Computed values

Calculations on rhombohedral Re₄Tc [R3̄m, #166] with r2SCAN meta-GGA yield a formation enthalpy of 0.04 eV/atom.
With r2SCAN meta-GGA, we obtain for rhombohedral Mg₂InB₃ [R3̄m, #166] a formation enthalpy of -0.14 eV/atom.
With r2SCAN meta-GGA, we obtain for monoclinic NaMo₂S₄ [P2/c, #13] a formation enthalpy of -0.82 eV/atom.
With r2SCAN meta-GGA, we obtain for tetragonal ordered Na₀.₂Li₀.₈ [I4/mmm, #139] a formation enthalpy of 0.02 eV/atom.
Calculations on monoclinic Na₂BeI₄ [P2₁, #4] with r2SCAN meta-GGA yield a formation enthalpy of -1.09 eV/atom.
Calculations on LiBiTe2 [R-3m] with HSE06 hybrid DFT yield a formation enthalpy of -0.58 eV/atom.
Calculations on triclinic HgPSe₂S [P1̄, #2] with rev-vdW-DF2 yield a formation enthalpy of -0.14 eV/atom.
With r2SCAN meta-GGA, we obtain for Mg5TlGa2 [I4/mcm] a formation enthalpy of -0.11 eV/atom.
Calculations on WFeP [Pnma] with r2SCAN meta-GGA yield a formation enthalpy of -0.28 eV/atom.
With GGA-PBEsol, we obtain for orthorhombic SrAgScS₃ [Cmcm, #63] a formation enthalpy of -1.55 eV/atom.
With HSE06 hybrid DFT, we obtain for trigonal CdTaSbO₆ [P312, #149] a formation enthalpy of -1.93 eV/atom.
With r2SCAN meta-GGA, we obtain for MoAlB MAB phase [Cmcm, #63] a formation enthalpy of -0.48 eV/atom. Measurements on it find a formation enthalpy of -132 kJ/mol, or -0.456 eV/atom (layered orthorhombic MoAlB, ceramic, 298 K, thermal analysis and calorimetry with literature data for MoB and Al).
With r2SCAN+D4, we obtain for cubic LiBiS₂ [Fd3̄m, #227] a formation enthalpy of -0.86 eV/atom.
With r2SCAN meta-GGA, we obtain for rhombohedral Li₄HgP₂ [R3m, #160] a formation enthalpy of -0.61 eV/atom.
Calculations on orthorhombic WS₄ [Pmmm, #47] with r2SCAN+rVV10 yield a formation enthalpy of -0.01 eV/atom.
With r2SCAN+rVV10, we obtain for Cd3In [Pm-3m] a formation enthalpy of 0.03 eV/atom.
Calculations on rock-salt LuSe [Fm3̄m, #225] with r2SCAN+rVV10 yield a formation enthalpy of -1.80 eV/atom.
Calculations on Ba2Sr2Hg [I4/mmm] with r2SCAN meta-GGA yield a formation enthalpy of -0.25 eV/atom.
Calculations on δ-UO₃ with r2SCAN meta-GGA yield a formation enthalpy of -3.22 eV/atom. In the lab, UO3 (Pm-3m) shows a formation enthalpy of -1209 kJ/mol (δ, 298.15 K).
With rev-vdW-DF2, we obtain for tetragonal BaBiI [P4/nmm, #129] a formation enthalpy of -1.32 eV/atom.
Calculations on orthorhombic K₂ZnOS [Ima2, #46] with r2SCAN meta-GGA yield a formation enthalpy of -1.34 eV/atom.
With vdW-DF-cx, we obtain for monoclinic Sc₂OSI₂ [P2₁/m, #11] a formation enthalpy of -2.13 eV/atom.
With GGA-PBEsol, we obtain for Cs2NaAlCl6 [Fm-3m] a formation enthalpy of -1.90 eV/atom.
With vdW-DF3-opt2, we obtain for tetragonal NaLiO [P4/nmm, #129] a formation enthalpy of -1.66 eV/atom.